Simulation summary

compound & symmetry & case & experiment & method & mean atomic volume [Å^3/atom] \\
\hline
Mn2FeNi & P4/mmm & uniaxial strain ε = -2.25% along [110] & - & PBE & 11.7 \\
NaLaZr2O6 & Imm2 & - & - & r2SCAN & 13.5 \\
TaSi & Cmmm & - & - & LAK & 15.9 \\
TiTaW2Mo4 & P4/mmm & biaxial ε_∥ = +1.5%, (001) plane & - & vdW-DF2 & 17.3 \\
Fe2PtPd2Ni3 & Pmm2 & - & - & r2SCAN & 12.8 \\
rock-salt KCl & Fm-3m & - & volume = 31.15 Å³/atom (diffraction) & PET-OMat-S (machine-learned potential) & 32.5 \\
Fe4Co3Ni & P4/mmm & - & - & PBE & 11.5 \\
In3AsSb2 & I-4m2 & - & - & r2SCAN & 32.9 \\
WMoO6 & P4/mmm & - & - & LDA & 13.5 \\
ordered NbS1.25Se0.75 & P3m1 & - & - & rev-vdW-DF2 & 20.5 \\
InAlP2 & P-4m2 & -0.5% biaxial strain in the (001) plane & - & PBE & 23.3 \\
Ga2AlP2N & P3m1 & biaxial ε_∥ = -1%, (11-20) plane & - & PBEsol & 16.9 \\
ordered Ge0.8Si0.2 & Imma & biaxial ε_∥ = -1.5%, (010) plane & - & Tersoff (force field) & 21.6 \\
Pb3Hf2TiO9 & P4/mmm & under an applied pressure of 4 GPa & - & PBE & 13.4 \\
SnReSe2Te2 & Pm & - & - & rev-vdW-DF2 & 25.5 \\
Zr2TiO6 & I4/mmm & - & - & r2SCAN & 10.4 \\
α-V2O5 & - & biaxial ε_∥ = +1%, (100) plane & unstrained V2O5 (Pmmn): volume = 12.91 Å³/atom (diffraction) & PBEsol & 12.8 \\
Fe3PdN & Pm-3m & -1.5% biaxial strain in the (001) plane & - & MACE-MPA-0 (machine-learned potential) & 11.1 \\
ZrSi3O8 & R3m & - & - & PBE & 20.2 \\
rhombohedral LaAlO3 & - & biaxial ε_∥ = +1%, (11-20) plane & unstrained LaAlO3 (R-3c): volume = 10.85 Å³/atom (diffraction) & LDA & 10.7 \\
Pd3NiSi4 & R3 & - & - & MACE-MPA-0 (machine-learned potential) & 13.5 \\
TaVNb2O10 & Cm & under an applied pressure of 2.5 GPa & - & r2SCAN & 12.9 \\
La2O3 & P6/mmm & starting from the P321 structure & La2O3 (Ia-3): volume = 18.62 Å³/atom (diffraction) & PBE & 23.1 \\
Cd4HfSnO8 & P2/m & - & - & SevenNet-l3i5 (machine-learned potential) & 13.3 \\